[GGA-PBE] Ta4MnS8 (P63/mmc), +2.4% biaxial strain in the (0001) plane: largest spin moment on one atom = 3.951 μB, energy relative to the unstrained cell = 15.36 meV/atom, mean in-plane stress, positive in tension = 5.412 GPa; vs experiment: unstrained Mn0.25TaS2 (alloy): ordered moment 4.2 μB (for Mn, 4.2 K)
[LDA] ZnAl (Pm-3m): volume = 15.0 Å³ per atom
[GGA-PBE] ZnIn2Se4 (I-4): volume = 28.6 Å³ per atom; vs experiment: volume 26.60 Å³/atom (diffraction)
[r²SCAN] Ba2BiTaO6 (#148), under biaxial strain of -2% in the (0001) plane: electron effective mass = 0.51 electron masses
[r²SCAN] Sr2ZrRuO6 (#87), at p = 1.5 GPa: density of states within about 0.2 eV of the Fermi level = 0.263 states/eV per atom, spin polarisation near the Fermi level = -100 %, largest spin moment on one atom = 1.490 μB
[GGA-PBE] cerium monosulfide (#225), in the LaS lattice (remark: doubtful): density of states within about 0.2 eV of the Fermi level = 3.605 states/eV per atom, spin polarisation near the Fermi level = 73.94 %
[GGA-PBEsol] Ca2H3PO6 (#189), +2.4% uniaxial deformation along [0001]: volume = 10.4 Å³ per atom
[r²SCAN] dicesium trisulfide (#36): density = 3.421 g/cm³, mean distance to the nearest neighbour = 2.631 Å, lattice constant a = 7.723 Å, lattice constant b = 11.13 Å, lattice constant c = 8.171 Å, mean distance from the Cs site to its first shell of neighbours = 3.662 Å; vs experiment: density 3.47 g/cm³, a = 7.712, b = 10.939, c = 8.111 Å (diffraction, on the paper's own axes)
[MACE-MPA-0 (machine-learned potential)] Fe8Co7Ni (P4/mmm), +2% biaxial strain in the (001) plane: energy relative to the unstrained cell = 7.873 meV/atom, mean in-plane stress, positive in tension = 5.478 GPa
[PBE+U] NaSrNiO3 (Cmce): largest spin moment on one atom = 1.980 μB
[GW (G₀W₀@PBE)] BaTiO3 (Pm-3m), on the lattice of PbTiO3: calculated band gap = 3.23 eV; vs experiment: unstrained BaTiO3 (Pm-3m): band gap 3.41 eV (thermal gap from high-temperature equilibrium conductivity (above 600 C), conductivity minimum vs PO2)
[GGA-PBEsol] half-Heusler YNiBi: lowest optical phonon at the zone centre (negative if imaginary) = 152.5 cm⁻¹